Crystal, Space group, Case, experimental value, Method, Remark, CBM depth below vacuum [eV]
sinoite (disilicon dinitride oxide), -, "(010) facet, 8.2 Å film", -, LDA, -, 3.8
t-zirconium dioxide, -, "(100) facet, 5.4 Å film", ZrO2 (phase not stated): electron affinity = 2.4 eV, PBEsol, -, 2.3
wurtzite zinc oxide, "P63mc, No. 186", "(10-10) facet, 8.5 Å film", electron affinity = 4.6 eV ((10-10) face), PW91, -, 4.7
wurtzite magnesium telluride, "P63mc, No. 186", "(11-20) facet, 6.8 Å film", -, PW91, -, 3.0
orthorhombic CaCl2, Pnnm, "(001) surface, 6.2 Å film", -, rSCAN, -, 1.5
InGaAlP3, Imm2, "(010) surface, 5.9 Å film", -, PBEsol, -, 5.0
rutile zinc fluoride, "P42/mnm, No. 136", "(110) facet, 6.8 Å film", -, TPSS, -, 4.7
Janus SnSSe, P3m1, "sheet, 3 layers", -, HSE06@PBE, doubtful, 5.6
zinc-blende silicon carbide, -, "(110) facet, 15.4 Å film, hydrogen-capped", -, PBEsol, -, 3.5
LaYO3, P3m1, "(11-20) surface, 7.6 Å film", -, vdW-DF-cx, -, 1.9
AgAlSSe, "Cc, No. 9", "(010) facet, 12.2 Å film", -, r2SCAN, -, 3.9
indium nitride, "F-43m, No. 216", "(110) facet, 7.1 Å film", InN (P63mc): electron affinity = 5.8 eV (approximate value), PBE, -, 4.7